Calculated properties

Q: What does PBEsol give for AuNa₂KS₂ [Pnnm]?
A: The volume is 28 Å³ per atom.

Q: What does r2SCAN give for inverse Heusler Mn2NiGa [F-43m]?
A: The volume is 14 Å³ per atom.

Task: estimate the EAM (force field) result for AgTiZr [P4/mmm].
Answer: volume 20 Å³ per atom

Task: estimate the PBEsol result for PbPtWO6 [P312].
Answer: volume 14 Å³ per atom

Q: What does PBEsol give for Al₆PSb₅ [P3m1]?
A: The volume is 28 Å³ per atom.

Q: What does MS1 give for B₂Al₂NAs₂P [P1]?
A: The volume is 14 Å³ per atom.

Q: What does PET-OMAD-S (machine-learned potential) give for Ga₄InN₄Sb [Cm]?
A: The volume is 15 Å³ per atom.

Q: What does PET-OMat-S (machine-learned potential) give for MgHgSe₂ [Pmc2₁]?
A: The volume is 29 Å³ per atom.

Task: estimate the PET-MAD-S 1.6 (machine-learned potential) result for Ga₂HfLa [Cmmm].
Answer: volume 22 Å³ per atom

Task: estimate the r2SCAN result for thortveitite-type manganese(II) pyroarsenate (remark: not the ground state).
Answer: volume 13 Å³ per atom
Experimentally, it has a volume of 12.57 Å³/atom (295 K, diffraction).

Q: What does revTPSS give for gallium tantalate [Cmmm]?
A: The volume is 11 Å³ per atom.

Q: What does r²SCAN+D3(BJ)-ATM+SOC give for Cu2CaGeTe4 [I-42m] (-2.4% biaxial strain in the (100) plane)?
A: The volume is 29 Å³ per atom.